First-principles data

Crystal  Symmetry  Case  Functional  Remark  Result  measured
La3Ni2Sn7  Cmmm  -  PBE  -  average volume per atom 25 A^3/atom  -
Sn2Ge3Si3  R3m  -  LDA  -  D(E) averaged from about 0.2 eV below to about 0.2 eV above E_F 0.051 states/eV per atom  -
Tl2BrI  P4/mmm  -  PBE  -  formation energy per atom -0.8 eV/atom  -
LaTeCl  P4/nmm  -  AM05  -  hole eff. mass (directional harmonic avg.) 0.438 m₀  -
BiS2  C2/m  -  r2SCAN+D3(BJ)  -  formation energy per atom -0.4 eV/atom  -
B2 CoAl  Pm-3m  -2% biaxial strain in the (001) plane  EAM (force field)  without LO-TO splitting  highest-frequency Γ mode without LO–TO splitting 282 cm-1  -
AlN  P-6m2  -  r²SCAN  -  calculated smallest direct gap 2.242 eV  AlN (F-43m): smallest direct gap 5.93 eV (film, spectroscopic ellipsometry)
CrB-type CaSi  Cmcm  -  r²SCAN  doubtful  average v_F 3.609 10⁵ m/s  -